First-principles data

Cd4As2I3 (Pa-3); RPBE; volume 34.8 Å³ per atom; vs observed: volume = 30.46 Å³/atom (diffraction)
Cr5B3 (I4/mcm); HSE06+D3; spin moment of Cr 1.64 μB
hambergite (Be2(BO3)(OH)); revPBE (remark: of the electrons alone, at long wavelengths); refractive index 1.60; birefringence 0.0819; vs observed: refractive index = 1.59 (hambergite, at 589 nm, mean refractive index), size of the birefringence = 0.072 (hambergite, single crystal, at 589 nm, natural mineral)
rock-salt NbC (Fm-3m); r2SCAN-L; TO phonon at Γ 506 cm⁻¹; vs observed: zone-centre TO phonon = 17 THz (zone-centre optical mode, TO and LO not distinguished)
magnesiochromite (magnesium chromite); LDA; formation energy -2.43 eV per atom; vs observed: formation enthalpy = -1783.6 kJ/mol (picrochromite, 298.15 K)
kesterite-type copper zinc germanium selenide; HSEsol; lattice constant a 5.566 Å; lattice constant c 11.008 Å; vs observed: a = 5.61 Å (X-ray diffraction)
samarium aluminate (Pnma); HSE06 (remark: of the electrons alone, at long wavelengths); refractive index 1.98; birefringence 0.0323
AuIn2 (Fm-3m); HSEsol; isotropic shear modulus 25.9 GPa; isotropic Young's modulus 69.6 GPa; isotropic Poisson's ratio 0.345; elastic constant C11 104 GPa; elastic constant C12 60.5 GPa; elastic constant C13 60.5 GPa
Cr3C2 (Pnma); revPBE; formation energy -0.08 eV per atom; vs observed: formation enthalpy = -87.8 kJ/mol (orthorhombic, 298 K)
cementite (iron carbide); HSE06+D3; volume 9.8 Å³ per atom; vs observed: volume = 9.66 Å³/atom (20 K, diffraction)
cubic strontium fluoride (Fm-3m), using the r²SCAN-relaxed structure; r2SCAN with independent particles and HSE06's gap, at 589 nm; refractive index 1.46; birefringence 0.000; vs observed: refractive index = 1.44
delafossite LaCuO2; PBE+D3 (remark: without LO-TO splitting); highest zone-center phonon 636 cm⁻¹; vs observed: highest zone-centre phonon = 652 cm⁻¹ (3-layer polytype, powder, Raman)
rocksalt silver fluoride; revTPSS; formation energy -0.78 eV per atom; vs observed: formation enthalpy = -204.6 kJ/mol (298 K)
chalcopyrite cadmium germanium arsenide; LDA; bulk modulus 66 GPa; vs observed: bulk modulus = 69.9 GPa (from the measured elastic constants of Hailing et al. 1982)
1T-vanadium diselenide; vdW-DF3-opt2; formation energy -0.71 eV per atom
cobalt monoboride (Pnma); r2SCAN0; formation energy 0.08 eV per atom